{"formula": "Zr3TiS8", "sg": "Amm2", "case": "at 3 GPa", "xc": "DFT-PBE", "longest center-to-vertex distance in the Ti coordination polyhedron [Å]": 2.816, "ΔV/V [%]": -3.110}
{"formula": "Ti2GeSi3", "sg": "Aem2", "xc": "SCAN", "remark": "doubtful: it includes the strain energy of another functional's geometry", "ΔEf [eV per atom]": -0.29}
{"formula": "CaF2", "sg": "P4_2/mnm, No. 136", "experiment": "CaF2 (fluorite, Fm-3m): highest zone-centre phonon 323 cm⁻¹ (single crystal, 300 K, Raman spectroscopy)", "xc": "PBE+U", "remark": "without LO-TO splitting", "highest phonon wavenumber at q = 0 (without LO–TO splitting) [cm⁻¹]": 415}
{"formula": "PdNi3Si4", "sg": "Pm, No. 6", "case": "+2.4% uniaxial strain along [001]", "xc": "GFN1-xTB (tight binding)", "remark": "doubtful: it relaxed to a cell whose proportions differ from the given one's by over 8%", "cell volume per atom [A^3/atom]": 14.5}
{"formula": "Mo2Al", "sg": "Fm-3m, No. 225", "xc": "DFT (r2SCAN)", "N(E) within ~0.2 eV of EF [states/eV per atom]": 1.194, "mean Fermi velocity ⟨vF⟩ [10⁵ m/s]": 3.440}
{"formula": "Pd3TeSe5", "sg": "P31m, No. 157", "xc": "PET-MAD-S 1.6 (machine-learned potential)", "ΔEf [eV per atom]": -0.32}
{"formula": "MnS", "sg": "R-3m, No. 166", "experiment": "MnS (F-43m): volume 21.95 Å³/atom (diffraction)", "xc": "WC", "cell volume per atom [A^3/atom]": 16.2}
{"formula": "Ta2NbBiO10", "sg": "Amm2, No. 38", "xc": "r2SCAN+D3(BJ)", "remark": "doubtful: it includes the strain energy of another functional's geometry", "ΔEf [eV per atom]": -2.30}
{"formula": "Li2ZnVO4", "sg": "P-6m2", "xc": "WC", "remark": "doubtful", "N(E) within ~0.2 eV of EF [states/eV per atom]": 0.076}
{"formula": "W2MoO9", "sg": "Cmmm, No. 65", "case": "+2% uniaxial strain along [010], other dimensions held", "xc": "HSE06@PBE", "theoretical bandgap [eV]": 1.83}
{"formula": "Mg2ZnO3", "sg": "P-3m1, No. 164", "case": "+0.8% uniaxial strain along [1-100]", "xc": "DFT (LDA)", "energy relative to the unstrained structure [meV/atom]": 0.510, "σ (uniaxial, tension positive) [GPa]": 2.177}
{"formula": "NiN6H12O4", "sg": "C2/m, No. 12", "case": "+3.6% uniaxial strain along [010]", "xc": "rev-vdW-DF2", "maximum atom-resolved spin moment [μ_B]": 1.449, "energy relative to the unstrained structure [meV/atom]": 0.510, "σ (uniaxial, tension positive) [GPa]": 0.980}
{"formula": "VSnS4", "sg": "P-3m1, No. 164", "case": "+2% uniaxial strain along [1-100], other dimensions held", "xc": "DFT (LDA)", "theoretical bandgap [eV]": 0.00}
{"formula": "EuRh3Ge7", "sg": "R-3c", "xc": "PBE+U", "maximum atom-resolved spin moment [μ_B]": 6.690}
{"formula": "LiGaGe", "sg": "P6_3mc, No. 186", "xc": "PBE+D3(BJ)", "remark": "doubtful", "N(E) within ~0.2 eV of EF [states/eV per atom]": 0.079}
{"formula": "Cu2ScGaO4", "sg": "P-3m1, No. 164", "xc": "DFT-PBEsol", "K0 [GPa]": 154}
{"formula": "LiCaPb2", "sg": "F-43m, No. 216", "xc": "MACE-MPA-0 (machine-learned potential)", "ΔEf [eV per atom]": -0.25}
{"formula": "beta-tin Si", "xc": "GFN1-xTB (tight binding)", "N(E) within ~0.2 eV of EF [states/eV per atom]": 0.524, "mean Fermi velocity ⟨vF⟩ [10⁵ m/s]": 8.160}
{"formula": "Sn5Ge3", "sg": "P-43m", "xc": "GFN1-xTB (tight binding)", "G_VRH [GPa]": 20.43, "VRH-averaged elastic modulus E [GPa]": 55.34, "C11 [GPa]": 82.70, "C12 [GPa]": 53.56, "C44 [GPa]": 25.63, "νH": 0.354}
{"formula": "CsCl-type ScAl", "xc": "revPBE", "N(E) within ~0.2 eV of EF [states/eV per atom]": 0.399, "mean Fermi velocity ⟨vF⟩ [10⁵ m/s]": 4.539}
{"formula": "K6NaCrAs4", "sg": "Pmn21", "xc": "DFT-PBE", "cell volume per atom [A^3/atom]": 32.0}
{"formula": "hedenbergite (CaFeSi2O6)", "case": "-0.75% uniaxial strain along [001]", "experiment": "unstrained CaFeSi2O6 (C2/c): volume 11.27 Å³/atom (297 K, diffraction)", "xc": "DFT-PBEsol", "cell volume per atom [A^3/atom]": 11.0}
{"formula": "MgGeN2", "sg": "P3m1, No. 156", "case": "+0.5% biaxial strain in the (0001) plane", "xc": "DFT (LDA)", "energy relative to the unstrained structure [meV/atom]": 0.592, "⟨σ∥⟩ (tension positive) [GPa]": 1.615}
{"formula": "Pb3CdS4", "sg": "Pmmm, No. 47", "xc": "PW91", "remark": "doubtful: the gap is so narrow that the bands may be crossed or inverted", "theoretical bandgap [eV]": 0.09}